DFT results

Ca substituting for Cu (site 2 of 3) in Cu2C3S3 [P-1] (1 in 8) was studied in DFT-LDA, where its N(E) within ~0.4 eV of EF equals 0.249 states/eV per atom.
Mn substituting for Cu in Cu2CdSnTe4 [I-42m] (6.25% Mn) was studied in r2SCAN meta-GGA (remark: doubtful: the moment doesn't fit the electron count, so bands are partly filled on this k-mesh), where its total spin magnetic moment of the cell equals 4.75 Bohr magnetons and its largest local magnetic moment (spin contribution) equals 4.441 Bohr magnetons.
When undoped LaAlO3 (R-3c) is measured, the band gap is 5.6 eV (single crystal, optical measurement). As_O in rhombohedral perovskite lanthanum aluminate (sublattice concentration 1/24) was studied in HSE06 hybrid DFT, where its calculated largest spacing between adjacent energy levels near the Fermi level equals 1.928 eV, its calculated gap between the highest occupied and lowest unoccupied levels equals 1.027 eV, its total spin magnetic moment of the cell equals 1 Bohr magnetons and its largest local magnetic moment (spin contribution) equals 0.345 Bohr magnetons.
Within r2SCAN meta-GGA, Re_Al in AlB2 (aluminum diboride) [P-3m1, trigonal] (sublattice concentration 1/18) is found to have a lattice constant a of 2.992 Å, a c of 3.259 Å, an average of the 12 shortest interatomic distances from the doping site of 2.395 Å and a change in cell volume per atom of -0.249 %.
Within DFT-LDA, Y_Zr in I6RuZr [P31m, trigonal] (sublattice concentration 1/6) (remark: doubtful: it includes the strain energy of another functional's geometry) is found to have a ΔE_sub of -0.76 eV.
Within GGA-PBEsol, a (001) film of CdSn4Se5 (about 15 Å thick ({100} on the underlying cubic axes), with Te for the outermost Se) is found to have an average nearest-neighbor distance of 2.875 Å, a height difference Δz between the highest and lowest atoms of 12.30 Å and a shortest interatomic distance between a substituted site and the remainder of the film of 2.988 Å.
The (100) face of Pt4Rh4Ru [I4/mmm, tetragonal] (4.1 Å thin film) was studied in HSE06 hybrid DFT (remark: doubtful: it includes the strain energy of another functional's geometry), where its surface energy γ equals 2.32 J m-2.
Within HSE06 hybrid DFT, a (11-20) slab of Ni2Pt7 (thickness ≈ 7 Å, indexed as {211} in the underlying cubic cell) (remark: doubtful) is found to have a work function Φ of 5.37 eV.